Simulation summary

## tetragonal silicon disulfide (space group I-42d)
RPA@r2SCAN results
formation energy per atom: -0.86 eV atom⁻¹
experiment: SiS2 (Ibam): formation enthalpy = -250 kJ/mol (298 K, thermochemical tables)

## monoclinic Al2In4AsPSb4 (space group C2)
DFT (r2SCAN) results
calculated band gap Eg: 0.42 eV

## orthorhombic SrBa2O3 (space group Immm)
DFT (r2SCAN) results
effective mass of electrons: 0.51 m0

## tetragonal ZnCdMg2S4 (space group P-4m2)
DFT (r2SCAN) results
remark: doubtful
reciprocal of the direction-averaged inverse hole effective mass: 0.592 m0

## tetragonal GaKTe2 (space group I-42d)
BEEF-vdW results
wavenumber of the lowest-lying optical phonon at the Brillouin zone centre (negative if imaginary): 27.97 cm^-1

## orthorhombic AlZrHf2C4 (space group Pmmm)
AM05 results
atomic volume: 11.8 Å3/atom

## orthorhombic Ni2Te (space group Cmcm), +0.5% (010) biaxial strain
PBEsol+DMFT results
calculated band gap Eg: 0.00 eV

## Ru2CuAl3 (space group Cmmm)
OFR2 results
atomic volume: 13.0 Å3/atom